Formula, Space group, Case, Theory, Remark, Result, measured
zirconium silicate (ZrSiO4), "C2221, No. 20", using the GeSiO4 cell parameters, PBE, -, hole effective mass (harmonic mean over directions) 2.886 m0, -
fcc nickel, -, -, WC, -, elastic stiffness coefficient c12 176.8 GPa; largest local magnetic moment (spin contribution) 0.623 μB, "C12 147.3 GPa (fcc), ordered moment 0.6 μB (for Ni, reduced to saturation at 0 K)"
BiSb3Se3Te3, -, sheet, HSE06@PBE, -, theoretical band gap Eg 0.9 eV, -
HfMnSi2, Pmn21, -, PET-OMat-S (machine-learned potential), -, lowest q = 0 optical phonon frequency ν_opt (minus sign if imaginary) 115.8 cm⁻¹, -
LuScSi2O7, "C2, No. 5", "(010) biaxial strain, ε = +1.6%", PBEsol, -, ΔE vs. the undeformed cell 4.847 meV per atom; direction-averaged in-plane stress σip (positive for tension) 4.295 GPa, -
Al3As2Sb, "Imm2, No. 44", -, PBE0, -, theoretical smallest direct gap 2.494 eV, -
TiPBr, "P3m1, No. 156", "(0001) biaxial strain, ε = -0.5%", GW (G0W0@PBE), -, theoretical smallest direct gap 1.818 eV, -
TaS2, Pnnm, -, MACE-MPA-0 (machine-learned potential), -, formation energy from the elements -0.9 eV/atom, "TaS2 (P63/mmc): formation enthalpy -354 kJ/mol, or -1.223 eV/atom (powder, Kubaschewski's thermochemical tables)"
MnCdTe2, "R3m, No. 160", pressure: 2 GPa, WC, not the ground state, largest local magnetic moment (spin contribution) 4.125 μB, -
Mo2PtNi, Pmmm, -, r2SCAN, -, DOS near EF (about ±0.2 eV) 0.768 states/eV per atom; ⟨vF⟩ 3.741 10⁵ m/s, -
TiPtSi, "F-43m, No. 216", "ε_[001] = +1%, uniaxial", PBE, -, "ΔE vs. the undeformed cell 0.610 meV per atom; uniaxial stress (+ tensile, − compressive) 1.228 GPa", -
Pt4SiGe3, Pm, -, LDA, -, DOS near EF (about ±0.2 eV) 0.261 states/eV per atom, -
Cs4LiAgV2O8, "Cm, No. 8", "ε_[100] = -3%, uniaxial", MACE-MPA-0 (machine-learned potential), -, mean atomic volume 21 Å^3/atom, -
trigonal tellurium, "P3121, No. 152", "(0001) biaxial strain, ε = +1.5%", LDA, -, theoretical band gap Eg 0.0 eV, "unstrained Te (hexagonal, P3121): band gap 0.34 eV"
aluminum niobate (AlNbO4), "I41/a, No. 88", -, PBE, -, θD from the mean sound velocity 522.5 K, -
Co3Mn2S2, "R-3m, No. 166", "(0001) biaxial strain, ε = -1.5%", PET-OMat-S (machine-learned potential), -, ΔE vs. the undeformed cell 3.240 meV per atom; direction-averaged in-plane stress σip (positive for tension) -2.570 GPa, -